First-principles data

crystal & space group & case & functional & result & measured \\
\hline
As₃Cu₂GeNi & P1̄, #2 & spin polarization neglected & r2SCAN+rVV10 & calculated band gap E_g 0.00 eV & - \\
Cu₂O₅V & P1̄, #2 & - & DFT (r2SCAN) & ΔH_f -1.48 eV/atom & - \\
GaSbTe3 & C2/m & no spin & r2SCAN+rVV10 & calculated minimum vertical gap between the valence and conduction bands 0.23 eV & - \\
BPd₃ & Pnma, #62 & - & DFT (r2SCAN) & volume 12.7 A^3/atom & volume = 12.49 Å³/atom (diffraction) \\